First-principles data

Formula  Space group  System  Method  Remark  Result  experiment
LiAlGeO₄  I-4, no. 82  -  PET-MAD-S 1.6 (machine-learned potential)  without LO-TO splitting  top zone-centre optical mode 836 cm-1  -
antifluorite Mg₂Sn  Fm-3m, no. 225  under biaxial strain of -1% in the (001) plane  PW91+SOC  -  electronic DOS in a window of about ±0.2 eV centered on the Fermi energy 0.090 states/eV per atom  -
WGeC₂  P-4m2, no. 115  -  DFT-r2SCAN  -  ΔEf 0.68 eV/atom  -
rocksalt TiC  Fm-3m, no. 225  under biaxial strain of -0.8% in the (110) plane  MEAM (force field)  without LO-TO splitting  top zone-centre optical mode 704 cm-1  -
AuCu3-type YSn₃  -  -  DFT-PBEsol  -  electrical resistivity at 300 K 21.2 μΩ-cm  -
ordered Na₀.₅Li₀.₅Br  P4/mmm, no. 123  -  SCAN  doubtful: it includes the strain energy of another functional's geometry  mixing enthalpy with respect to Fm-3m NaBr and Fm-3m LiBr 22.12 meV atom⁻¹  -
InTe-II  -  -  DFT-PBEsol  -  atomic volume 29.2 A^3/atom  volume 29.22 Å³/atom (diffraction)
Ta₂PtAl₅  P4/mmm, no. 123  -  PET-OMAD-S (machine-learned potential)  -  C44 71.78 GPa; Poisson's ratio (Voigt–Reuss–Hill average) 0.290; speed of sound (longitudinal, polycrystalline) 5.119 km s⁻¹; vt (polycrystal) 2.783 km s⁻¹; Debye temperature (elastic) 368.6 K  -
B1 LiCl  -  pressurized to 5 GPa  DFT-PBEsol  without LO-TO splitting  top zone-centre optical mode 284 cm-1  LiCl (Fm-3m): highest zone-centre phonon 201 cm⁻¹ (film, far-infrared transmission)
InAl₂P₂Sb  I-4m2, no. 119  -  DFT-PBEsol  -  electron effective mass m* 0.19 m₀  -
zinc-blende GaAs  F-43m  +1.2% biaxial strain in the (001) plane  DFT-PBEsol  -  ρ_calc 5.229 g/cm^3; mean nearest-neighbor separation 2.462 Å; minimum first-shell distance around Ga 2.462 Å; largest Ga–ligand distance in the first coordination shell 2.462 Å; out-of-plane strain ε⊥ for the (001) orientation -1.087 %  unstrained GaAs (F-43m): density 5.31 g/cm³ (crystalline)
NiSe  P6₃/mmc, no. 194  fixed NiS cell  DFT-r2SCAN  -  B0 236 GPa  -
body-centered cubic Na  -  pressurized to 2 GPa  DFT-PBEsol  -  electronic DOS in a window of about ±0.2 eV centered on the Fermi energy 0.414 states/eV per atom; mean Fermi velocity ⟨vF⟩ 11.09 10⁵ m/s; Drude plasma energy ħω_p averaged over directions 6.557 eV; mean ρ0 × λ over crystal directions 12.34 10⁻¹⁶ Ω m²  Na (Im-3m) at ambient pressure: plasma energy 5.7 eV (by fitting optical data)
TiAgCuRu  P4mm, no. 99  fixed TiAgCuAl cell  DFT-PBE  -  electronic DOS in a window of about ±0.2 eV centered on the Fermi energy 0.812 states/eV per atom; mean Fermi velocity ⟨vF⟩ 3.217 10⁵ m/s  -
rock-salt CaSe  Fm-3m  at 1.5 GPa  revPBE+D3(BJ)  -  electron effective mass m* 0.35 m₀  -
NiB  Cmcm  +2% biaxial strain in the (001) plane  PET-MAD-S 1.6 (machine-learned potential)  -  atomic volume 8.1 A^3/atom  unstrained NiB (Cmcm): volume 8.02 Å³/atom (diffraction)